First-principles data

Within r2SCAN meta-GGA, HfZrTi2P2 (space group I4mm) is found to have a bulk elastic modulus of 162 GPa.
Lu2Mn3Si5 (space group P4/mnc) was studied in r2SCAN meta-GGA, where its Wulff shape elongation equals 1, its flatness of the Wulff polyhedron equals 1.326, its proportion of the equilibrium particle surface occupied by the dominant facet type equals 36 %, its Wulff-shape surface energy Σγ_hkl A_hkl/ΣA_hkl equals 1.57 J/m2, its energy of formation of a 5 nm nanocrystal equals -0.381 eV atom⁻¹ and its sphericity of the Wulff shape equals 0.96.
A bismuth-on-germanium substitution in PdGeS3 (space group C2/m) was studied in r2SCAN+rVV10, against HSE06's band edges, where its E_A − E_V equals 1.49 eV and its distance of the deepest charge transition level from the closer band edge equals 0.74 eV.
the CuHg2AlTe4(110) surface (space group I-4) was studied in r2SCAN+rVV10, where its surface energy γ equals 0.53 J/m2.
Within r2SCAN+U, Ca15Cu16MnO32 (space group I4/mmm) is found to have a computed E_g of 0.38 eV.
chalcopyrite AgInTe2 was studied in HSE06 hybrid DFT, where its computed E_g equals 0.99 eV. In the lab, it shows a band gap of 0.96 eV (chalcopyrite).
CuInAl4S8 (space group F-43m) was studied in TASK, where its computed difference between the minimum direct gap and the fundamental gap with the TASK functional equals 0.00 eV.
Within r2SCAN+U ΔSCF, scaled to measurement, BaZnGeS4 (space group I222) is found to have an estimated E_abs (Ce³⁺, lowest 4f→5d) of 3.16 eV.
Tm3As2S (space group Immm) was studied in r2SCAN meta-GGA, where its ΔE_f equals -1.98 eV atom⁻¹.
tetragonal YOF was studied in HSE06 hybrid DFT, where its computed minimum vertical gap between the valence and conduction bands equals 6.89 eV. In experiments on YOF (R-3m), the band gap is 7.2 eV (powder).
Within r2SCAN meta-GGA, β-HfB2O5 is found to have a mass density of 6.85 g cm⁻³, an E_hull (compound itself excluded from the hull) of -24 meV atom⁻¹ and a cohesive energy of 7.16 eV atom⁻¹.
Within r2SCAN meta-GGA, FeNi4 (space group Cmmm) is found to have a Wulff-shape surface energy Σγ_hkl A_hkl/ΣA_hkl of 2.36 J/m2, a flatness of the Wulff polyhedron of 1.02, a Wulff shape elongation of 1, a sphericity of the Wulff shape of 0.93 and an energy of formation of a 5 nm nanocrystal of 0.102 eV atom⁻¹.
Within r2SCAN meta-GGA, the MnCo(110) surface (space group P4/mmm) is found to have a surface energy γ of 2.39 J/m2.
the BaCu2GeTe4(110) surface (space group Ama2) was studied in r2SCAN+rVV10, where its surface energy γ equals 0.35 J/m2.
Within r2SCAN+D4, USb2O6 (space group C2/m) is found to have a G of 37 GPa and an E-modulus of 87 GPa.
the NiIrO4(11-1) surface (space group P2/c) was studied in r2SCAN meta-GGA, where its work function equals 6.18 eV.